Calculated properties

compound, space group, case, theory, remark, result, expt.
CaSrF4, R-3m, "(11-20) surface, 5.9 Å film", DFT (PBEsol), -, theoretical smallest direct gap 5.392 eV, -
cubic cadmium fluoride(111) slab, -, 15.8 Å thick layer, DFT (PBEsol), -, theoretical smallest direct gap 3.199 eV, bulk CdF2 (Fm-3m): smallest direct gap 8.4 eV
W2SSe3, P3m1, "neutral W vacancy (next to 3 S and 3 Se), 24-atom cell", PBE+D3(BJ), doubtful, net spin moment of the cell 0.376 μB; largest spin moment on one atom 0.060 μB, -
rock-salt MgS, Fm-3m, "(001) surface, 12.9 Å film", HSE06@PBE, -, ionization energy 6.16 eV, -